compound, space group, system, theory, volume [Å³/atom], experiment
Cr9K2NiS16, P-1, -, r2SCAN, 18.4, -
BC3La3, P4/mmm, -, r2SCAN, 18.7, -
S2Si, I-42d, -, rev-vdW-DF2, 20.2, S2Si (Ibam): volume = 24.65 Å³/atom (diffraction)
EuTl3, Pm-3m, -, PBE, 29.5, volume = 26.26 Å³/atom (diffraction)
CsO6Pb3, P-31m, -, r2SCAN, 22.6, -
EuMgS2, R-3m, -, PBE, 21.6, -
O7Pb2Te2, Ima2, -, r²SCANh, 15.2, -
NaInSi2O6, C2/c, -, r2SCAN, 11.7, volume = 11.59 Å³/atom (diffraction)
BaCaH6N2, Pm, -, r2SCAN, 11.1, -
LuBiO2Te, Cmcm, -, r²SCAN+D4, 19.1, -
B4MnV, P-6m2, -, r2SCAN, 8.2, -
Ag5Cl12Ni, P-1, -, r²SCAN+U, 24.3, -
GaReSi, P4/nmm, -, PBE, 13.9, -
K2MnSe4, I-42d, -, r2SCAN, 32.0, -
Ca2CuO3, Immm, -, PBE, 12.8, volume = 12.56 Å³/atom (diffraction)
D022 MoNi3, I4/mmm, -, r2SCAN, 11.6, MoNi3 (Pmmn): volume = 11.90 Å³/atom (diffraction)
CaF6Hf, Cmcm, -, HSE06, 21.5, -
F8ISb, P-1, -, r²SCAN+rVV10, 15.2, -
BLiNi3Si, P6/mmm, -, r2SCAN, 11.3, -
Na4Mo5O16, I4/mmm, -, r2SCAN, 12.1, -
B2Li9Si2, P-3m1, -, PBE, 13.4, -
Ag2GaBS4, I-4, -, r²SCANh, 18.7, -
Mg2MoO6V, P21/c, -, r2SCAN, 10.1, -
TiGa4, Im-3m, no spin, r2SCAN, 21.0, -